First-principles data

When NbBiO4 (P2/c) is calculated with HSE06, the computed direct band gap is 3.32 eV. Experiment gives NbBiO4 (P-1) a band gap of 3.36 eV (powder, diffuse reflectance).
We ran HSE06 on BHS (R3m) and found that its computed direct band gap is 5.86 eV.
We ran HSE06 on SrAu2SnSe4 (C2221) and found that its computed direct band gap is 1.38 eV and its computed E_g^SOC is 1.23 eV.
When ordered GaSe0.5S0.5 (P63mc) is calculated with HSEsol, the computed direct band gap is 2.42 eV, the computed E_g^SOC is 2.27 eV, the calculated density is 4.39 g/cc and the energy above the convex hull of competing phases is 11 meV/atom.
We ran HSE06 on WO3 (P31m) and found that its computed direct band gap is 4.43 eV, its calculated density is 6.40 g/cc and its energy above the convex hull of competing phases is 10 meV/atom. As measured, WO3 (P21/c) has a smallest direct gap of 3.5 eV (direct optical gap, photoelectrochemical) and a density of 7.16 g/cm³.
When MoSnO4 (Pnma) is calculated with r²SCAN, the computed direct band gap is 2.56 eV.
We ran HSE06 on InBe2HgCuTe5 (C2) and found that its computed direct band gap is 1.69 eV, its computed E_g^SOC is 1.44 eV, its calculated density is 6.18 g/cc and its energy above the convex hull of competing phases is 35 meV/atom.
We ran HSE06 on NaCdInI4 (Pnma) and found that its computed direct band gap is 2.54 eV and its computed E_g^SOC is 2.41 eV.
When Mg2Pt2SnO6(OH)4 (R-3) is calculated with HSE06, the computed direct band gap is 3.94 eV.
We ran HSE06 on ordered Hf0.5Zr0.5O2 (P-1) and found that its computed direct band gap is 5.47 eV.
We ran r²SCAN on In2Ca5Te6 (R-3m) and found that its computed direct band gap is 1.74 eV.
When PbLi2GeS4 (I-42m) is calculated with r²SCAN, the computed direct band gap is 2.69 eV.
When CaNaSbO4 (Pbcn) is calculated with HSE06, the computed direct band gap is 4.44 eV and the computed E_g^SOC is 4.44 eV.
We ran HSE06 on AlZn2AgTe4 (I-42m) and found that its computed direct band gap is 2.01 eV and its computed E_g^SOC is 1.76 eV.
We ran HSE06 on LiOH·H2O (Ima2) and found that its computed direct band gap is 6.85 eV.
When ErBiS3 (Pnma) is calculated with r2SCAN+rVV10 (remark: 4f levels left out), the computed direct band gap is 1.94 eV.